1. ZnS [P3m1]: Stillinger-Weber (force field) cell volume per atom 19.7 Å³ per atom; vs lab value: ZnS (10-layer polytype, P63mc): volume = 19.76 Å³/atom (diffraction)
2. GaTe, 2D sheet, +0.75% in-plane biaxial strain: PBEsol lowest zone-centre optic mode frequency (negative when imaginary) 43.12 cm^-1
3. WC-type NNb [No. 187], biaxially strained by +1% in the (0001) plane, cell otherwise fixed: PBE nearest-neighbor distance averaged over all atoms 2.248 Å, shortest Nb nearest-neighbour distance 2.248 Å, longest Nb–neighbour distance in the first coordination sphere 2.248 Å
4. Ge₃Sn₄ [No. 12], pressurized to 2 GPa: PBE lattice parameter b 4.315 Å, crystallographic density Dx 6.674 g/cm3, nearest-neighbor distance averaged over all atoms 2.884 Å, (V − V0)/V0 -3.993 %
5. K10N3Cl [P-6m2]: PW91 cell volume per atom 35.8 Å³ per atom
6. beta-GeTe: r2SCAN calculated Eg (direct) 0.186 eV
7. fluorite CdF2 [Fm-3m]: GW (G0W0@PBE) calculated band-gap energy 5.59 eV; vs lab value: band gap = 8.0 eV (cubic fluorite)
8. Al₃BN₆Sc₂ [No. 8]: PET-OMat-S (machine-learned potential) lowest zone-centre optic mode frequency (negative when imaginary) -392.3 cm^-1
9. AsCa₃N [No. 62]: PBE+D3 (remark: doubtful: it includes the strain energy of another functional's geometry) ΔHf -1.19 eV per atom
10. RuRhNi [P3m1]: PET-OMat-S (machine-learned potential) ΔHf 0.09 eV per atom
11. CdMoO₆Te, 2D sheet, +3% in-plane uniaxial strain perpendicular to the shortest lattice vector: PBEsol IP 8.05 eV
12. GaN₃ScY [No. 8]: r2SCAN calculated Eg (direct) 2.170 eV